DFT results

Hf2CuSb3 [P-4m2]
functional: HSE06 hybrid DFT
calculated band gap: 0.00 eV

CdCa₃Br₈ [R3̄m]
functional: HSE06 hybrid DFT
calculated band gap: 4.28 eV

Mn₃OF₅ [P1]
functional: HSE06 hybrid DFT
calculated band gap: 1.71 eV

bismuth manganite (BiMnO₃) [Cc]
functional: HSE06 hybrid DFT
calculated band gap: 0.33 eV
lab value: BiMnO3 (monoclinic distorted perovskite, C2/c): band gap 0.9 eV (powder, soft X-ray emission and absorption)

HgAgLi₂F₈ [P1̄]
functional: HSE06 hybrid DFT
calculated band gap: 2.19 eV

RbCuScS3 [Cmcm]
functional: HSE06 hybrid DFT
calculated band gap: 0.18 eV

LiPbSmCl6 [P-31c]
functional: r2SCAN+rVV10
remark: 4f levels left out
calculated band gap: 4.26 eV

ReMg₂LiN₄ [Pmn2₁]
functional: HSE06 hybrid DFT
calculated band gap: 3.96 eV